CuO [P4₂/mmc] by DFT-PBEsol → bulk elastic modulus 164 GPa
fluorite-type CoSi₂, -3% biaxial strain in the (001) plane by DFT-PBEsol (remark: without LO-TO splitting) → ω_max(Γ) 379 cm⁻¹
Zr₂GeSiO₈ [I4̄], +1% biaxial strain in the (100) plane by rigid-ion Morse (force field) → strain energy per atom 2.751 meV atom⁻¹, average in-plane stress (tensile positive) 4.192 GPa
HfNbO₄ [I4̄m2] by DFT-PBEsol → average volume per atom 13.4 Å3/atom
Sn2PbSi [Pmm2], +1.5% biaxial strain in the (001) plane by LDA (VWN) → theoretical energy band gap 0.00 eV
KAlNb₂O₆ [P4/mmm] by MACE-MPA-0 (machine-learned potential) (remark: without LO-TO splitting) → ω_max(Γ) 619 cm⁻¹
GdPt₂Si₂ [P4/nmm] by PBE+U → average volume per atom 17.6 Å3/atom [measured: volume 17.17 Å³/atom (diffraction)]
LuMg₃ [Pm3̄m] by PET-OMAD-S (machine-learned potential) → single-crystal elastic constant C11 24.55 GPa, single-crystal elastic constant C12 31.30 GPa, single-crystal elastic constant C44 35.40 GPa
Ge3Si [R3m], +1.2% shear strain between [0001] and [11-20] by PET-OMat-S (machine-learned potential) → min. optical phonon freq. at Γ (imag. as negative) 66.08 cm⁻¹
BaSr₂O₃ [P3̄m1], -1% uniaxial strain along [0001] by GW (G0W0@PBE) → theoretical energy band gap 4.19 eV
SnSi2O6 [C222], on the lattice of GeSi2O6 by DFT (r2SCAN) (remark: doubtful) → mh* (harmonic average over directions) 2.052 m_0
Ga₃B₂P₃Sb₂ [R3m] by PET-OMAD-S (machine-learned potential) (remark: without LO-TO splitting) → ω_max(Γ) 688 cm⁻¹
Li₁₂EuZn [Fm3̄c] by PBE+U → highest spin magnetic moment among all atomic sites 6.780 μB
Pt₂Si [P6₃/mmc], at 20 GPa by WC → DOS within ~0.2 eV of EF 0.459 states/eV per atom
In2Sc3N5 [R-3m] by PET-OMAD-S (machine-learned potential) → bulk elastic modulus 191 GPa
Sr2HfZrO6 [P4/mmm], at 5 GPa by revPBE → theoretical energy band gap 3.54 eV